When N$_{4}$SSc$_{5}$ (R-3m, rhombohedral) is calculated with r²SCAN, the energy of formation is -2.14 eV per atom.
When BrF$_{2}$Rb$_{3}$ (P-3m1, trigonal) is calculated with r²SCAN, the density is 3.76 g/cm³, the energy above competing phases is 49 meV/atom and the cohesive energy is 3.42 eV/atom.
When Hg$_{2}$K (P6$_{3}$/mmc, hexagonal) is calculated with GGA-PBEsol, the volume is 28.6 Å³ per atom. As measured, Hg2K (Imma) has a volume of 30.55 Å³/atom (diffraction).
We ran r2SCAN+rVV10 on CuLaPbSSe$_{2}$ (Cmcm, orthorhombic) and found that its energy of formation is -1.24 eV per atom.
When Li$_{3}$Sb$_{3}$SnTe$_{7}$ (R3, rhombohedral) is calculated with r2SCAN+rVV10, the energy of formation is -0.47 eV per atom.
When Cl$_{2}$IIn$_{3}$ (C2/m, monoclinic) is calculated with r2SCAN+rVV10, the volume is 31.1 Å³ per atom.
When Hg$_{3}$I$_{2}$In$_{2}$Se$_{5}$ (P1, triclinic) is calculated with r2SCAN+rVV10, averaged at 300 K, the mean hole mass is 0.95 mₑ.
We ran r2SCAN+rVV10 on Ta3O7F (P2/c) (remark: without LO-TO splitting) and found that its top optical phonon is 904 cm⁻¹.